Calculated properties

| Crystal | Symmetry | System | Method | Result | observed |
|---|---|---|---|---|---|
| rutile iridium oxide | - | -2.25% biaxial strain in the (001) plane | DFT (PBE) | electronic DOS in a window of about ±0.2 eV centered on the Fermi energy 0.455 states/eV per atom | - |
| tetragonal LaOF | P4/nmm | - | DFT (PBEsol) | average volume per atom 15.5 Å³/atom | volume 16.32 Å³/atom (diffraction) |
| LiLaP2O7 | I-4m2 | - | MACE-MPA-0 (machine-learned potential) | average volume per atom 10.9 Å³/atom | - |
| face-centered cubic cobalt | - | - | DFT (PBEsol) | elastic Debye temperature θ_D 542.6 K | Debye temperature 410 K (cubic) |